When CuV2Se4 (space group Fd-3m) is calculated with LDA (remark: not the ground state), the DOS within ~0.4 eV of E<sub>F</sub> is 0.820 states/eV per atom, the spin polarization near E<sub>F</sub> is 67.41 % and the largest on-site spin moment is 1.321 μB.
We ran GGA-PBEsol on a sheet of WTe<sub>2</sub> (tungsten telluride) and found that its a-axis length is 3.509 Å, its average distance from each atom to its closest neighbor is 2.720 Å and its thickness between the outermost atoms is 3.631 Å.
When B31 NiSi ((010) plane strained biaxially by -2.4%, remaining dimensions unchanged) is calculated with GGA-PBEsol, the average distance from each atom to its closest neighbor is 2.240 Å, the shortest Ni–neighbor distance in the first coordination shell is 2.240 Å and the maximum first-shell bond length around nickel is 2.597 Å.
We ran GGA-PBEsol on a sheet of TaSnSe4 (+3% uniaxial strain along a shortest lattice vector) and found that its a-axis length is 3.722 Å, its lattice constant b is 6.674 Å, its average distance from each atom to its closest neighbor is 2.609 Å, its thickness between the outermost atoms is 3.092 Å, its shortest Ta–neighbor distance in the first coordination shell is 2.559 Å and its maximum first-shell bond length around tantalum is 2.615 Å.
We ran PET-MAD-S 1.6 (machine-learned potential) on K6SbBi (space group P-6m2) and found that its mean atomic volume is 44.2 Å^3/atom.
When Mn<sub>2</sub>ZnTe<sub>3</sub> (manganese zinc telluride) (space group P-3m1) is calculated with r²SCAN, the net spin moment is 1.51 μB/atom.
We ran MEAM (force field) on MnCoNi2 (space group C2/m) and found that its modulus of rigidity (Hill average) is 74.50 GPa, its E<sub>VRH</sub> is 197.3 GPa, its Poisson's ratio ν<sub>H</sub> in the Hill approximation is 0.324, its longitudinal wave speed c<sub>L</sub> in a polycrystal is 5.794 km s⁻¹, its v<sub>t</sub> (polycrystal) is 2.955 km s⁻¹ and its Debye temperature from elastic wave velocities is 439.9 K.
When ordered InSb<sub>0.25</sub>As<sub>0.75</sub> (space group P-43m) is calculated with r²SCAN, the a-axis length is 6.226 Å, the crystal density is 5.544 g cm⁻³ and the average distance from each atom to its closest neighbor is 2.682 Å.
When InAlS3 (space group R-3) is calculated with WC, the hole effective mass m<sub>h</sub>* harmonically averaged over directions is 0.677 m0.
When Sr<sub>2</sub>GaVO<sub>6</sub> (strontium gallium vanadium oxide) (space group Fm-3m) is calculated with PET-OMat-S+D3(BJ) (machine-learned potential), the modulus of rigidity (Hill average) is 99.16 GPa, the E<sub>VRH</sub> is 248.2 GPa, the C<sub>11</sub> is 280.5 GPa, the C<sub>12</sub> is 109.3 GPa, the C<sub>44</sub> is 109.4 GPa and the Poisson's ratio ν<sub>H</sub> in the Hill approximation is 0.251.
We ran LDA on a sheet of Hg6Si2O7 (+2.4% uniaxial strain along a shortest lattice vector, other dimensions held) and found that its CBM depth below vacuum is 2.97 eV.
We ran PBE0@PBE on ordered Ta<sub>1.5</sub>Nb<sub>0.5</sub>O<sub>5</sub> (space group Pm) and found that its calculated bandgap energy is 4.44 eV.
We ran LDA on Ca2CdSb (space group Amm2) (remark: without LO-TO splitting) and found that its highest phonon wavenumber at q = 0 (without LO–TO splitting) is 183 cm-1.
We ran HSE on wurtzite CdSe (space group P6<sub>3</sub>mc) and found that its calculated min. direct gap is 1.657 eV. In the lab, it shows a band gap of 1.7 eV (hexagonal).
We ran GGA-PBEsol on intermetallic LiPdSn<sub>2</sub> (space group Fm-3m) and found that its crystal density is 7.822 g cm⁻³, its average distance from each atom to its closest neighbor is 2.892 Å, its a-axis length is 6.679 Å and its mean Sn-site bond distance (CN = 8) is 2.892 Å.
When ZrSiC<sub>2</sub> (space group P6<sub>3</sub>mc) (ε<sub>biax</sub> = +3% in the (0001) plane) is calculated with GGA-PBEsol, the strain energy per atom is 22.02 meV per atom and the half-trace of the in-plane stress tensor (compression negative) is 8.555 GPa.
We ran GGA-PBE on intermetallic NiAg (space group Cmmm) and found that its ΔH<sub>f</sub> is 0.35 eV atom⁻¹.
When ordered Co<sub>2</sub>Hf<sub>0.5</sub>Zr<sub>0.5</sub>Si<sub>2</sub> (space group Cmmm) is calculated with GGA-PBE, the DOS within ~0.2 eV of E<sub>F</sub> is 0.521 states/eV per atom.
When CsMnI<sub>3</sub> (cesium manganese iodide) (space group P6<sub>3</sub>/mmc) (ε<sub>biax</sub> = -2.4% in the (0001) plane) is calculated with CHGNet 0.3.0 (machine-learned potential), the mean atomic volume is 40.9 Å^3/atom. In experiments on unstrained CsMnI3 (P63/mmc), the volume is 40.42 Å³/atom (diffraction).
When MnZnTe<sub>2</sub> (manganese zinc telluride) (space group R-3m) is calculated with GGA-PBEsol, the net spin moment is 0.95 μB/atom.
When Sb4OSe4Te (space group Cm) is calculated with SevenNet-0+D3(BJ) (machine-learned potential) (remark: without LO-TO splitting), the highest phonon wavenumber at q = 0 (without LO–TO splitting) is 345 cm-1.
We ran GGA-PBEsol on ZrSiO4 (space group P2) and found that its crystal density is 3.023 g cm⁻³, its average distance from each atom to its closest neighbor is 1.718 Å, its a-axis length is 5.611 Å, its lattice constant b is 5.785 Å, its cell parameter along the c axis is 9.430 Å and its lattice parameter β (conventional cell) is 99.35 °. In the lab, ZrSiO4 (zircon, I41/amd) shows a density of 4.68 g/cm³ (theoretical density).
We ran GGA-PBE on NbPb2 (space group P6222) and found that its bulk modulus B is 84 GPa.
We ran PET-OMat-S (machine-learned potential) on Nd<sub>2</sub>O<sub>2</sub>Se (space group P-3m1) (ε<sub>biax</sub> = -2% in the (0001) plane) and found that its strain energy per atom is 9.650 meV per atom and its half-trace of the in-plane stress tensor (compression negative) is -4.030 GPa.
We ran HSE06@PBE on BaPbZr<sub>2</sub>O<sub>6</sub> (barium lead zirconium oxide) (space group Pmm2) (under 2.5 GPa) and found that its calculated min. direct gap is 5.029 eV.
When β-Sn<sub>3</sub>N<sub>4</sub> (space group P6<sub>3</sub>/m) is calculated with HSE06@PBE, the calculated bandgap energy is 1.30 eV. In experiments on Sn3N4 (Fd-3m), the band gap is 1.6 eV (powder, soft X-ray absorption and emission spectroscopy).
We ran GGA-PBEsol on ordered MgS<sub>0.625</sub>Se<sub>0.375</sub> (space group P3m1) and found that its ΔH<sub>f</sub> is -1.34 eV atom⁻¹.
We ran rigid-ion Morse (force field) on brookite TiO<sub>2</sub> (space group Pbca) (ε<sub>biax</sub> = -3% in the (001) plane) and found that its mean atomic volume is 10.4 Å^3/atom. When unstrained TiO2 (Pbca) is measured, the volume is 10.72 Å³/atom (diffraction).
We ran GGA-PBEsol on intermetallic Ti<sub>2</sub>Sn (space group P6<sub>3</sub>/mmc) (ε<sub>biax</sub> = -0.5% in the (0001) plane) and found that its mean atomic volume is 17.5 Å^3/atom. As measured, unstrained Ti2Sn (P63/mmc) has a volume of 17.81 Å³/atom (diffraction).
When Ti<sub>2</sub>VCN<sub>2</sub> (space group P-3m1) (+0.8% [0001] uniaxial strain) is calculated with GGA-PBE (remark: doubtful), the a-axis length is 2.988 Å, the cell parameter along the c axis is 7.383 Å, the crystal density is 5.431 g cm⁻³, the average distance from each atom to its closest neighbor is 2.111 Å, the shortest Ti–neighbor distance in the first coordination shell is 2.134 Å and the maximum first-shell bond length around titanium is 2.135 Å.
We ran LDA on InAlO<sub>3</sub> (indium aluminum oxide) (space group R-3) and found that its calculated min. direct gap is 2.550 eV.
We ran MACE-MPA-0+D3(BJ) (machine-learned potential) on BiSb<sub>3</sub>SeTe<sub>5</sub> (space group R3m) (ε<sub>biax</sub> = +1% in the (0001) plane) and found that its mean atomic volume is 31.4 Å^3/atom.